crystal  symmetry  system  method  remark  mean atomic volume [A^3/atom]  experiment
tetragonal LuCoGa5  P4/mmm  -  WC  -  16  -
orthorhombic Cr3Rh13  Amm2  P = 8 GPa  r²SCAN  doubtful  13  -
monoclinic Ca2HgC3N6  C2/m  -  PET-OMAD-S (machine-learned potential)  -  14  -
trigonal Ga2AlP3  P3m1  -  MACE-MPA-0 (machine-learned potential)  -  21  -
orthorhombic La2PdPtAu2Al4  Amm2  -  HSE06  -  20  -
tetragonal ZnSe  P4_2/mnm  biaxial ε∥ = +1.5%, (100) plane  MACE-MPA-0 (machine-learned potential)  -  25  unstrained ZnSe (F-43m): volume 22.76 Å³/atom (diffraction)
trigonal V2Re7  P-3m1  -  MACE-MPA-0 (machine-learned potential)  -  15  -
triclinic Ag2ZnAsSeS3  P1  -  PBEsol  -  22  -
KTl3I4  Cmmm  -  HSE06  -  45  -
PbO2  I41/amd  +2% biaxial strain in the (100) plane  optPBE-vdW  -  17  unstrained PbO2 (P42/mnm): volume 13.88 Å³/atom (diffraction)
rhombohedral CaPdGaGe  R3m  -  vdW-DF2  -  23  -
NiPtIr6  P4/nmm  -  PBEsol  -  14  -
rhombohedral NaRhF6  R-3  biaxial ε∥ = +0.5%, (0001) plane  SevenNet-l3i5 (machine-learned potential)  -  16  -
rhombohedral SiSb  R3m  -  LDA  -  27  -
monoclinic Sn4Si7C  Pm  biaxial ε∥ = -2%, (010) plane  r²SCAN  -  22  -
tetragonal MgZrBi  P4/nmm  -  SG4  -  24  -
orthorhombic Mn5In  Cmmm  -  PBEsol  -  12  -
L12 PdCu3  Pm-3m  -  HSE06  -  13  volume 12.56 Å³/atom (diffraction)
monoclinic C28H16N2  C2/c  P = 6 GPa  r²SCAN+D3(BJ)  -  8  C28H16N2 (C2/c) at ambient pressure: volume 10.38 Å³/atom (190 K, diffraction)
monoclinic CsRbK2Pt2Te4  C2  biaxial ε∥ = +1%, (010) plane  r²SCAN  -  36  -
MgAs4O8  P-1  -  rev-vdW-DF2  -  14  -
tetragonal NiPtCu6  P4/nmm  -  SG4  -  12  -
hexagonal Sc2S  P6_3mc  P = 2 GPa  r²SCAN  -  20  -
orthorhombic Cu4Zn3  Immm  P = 7.5 GPa  HISS  -  12  -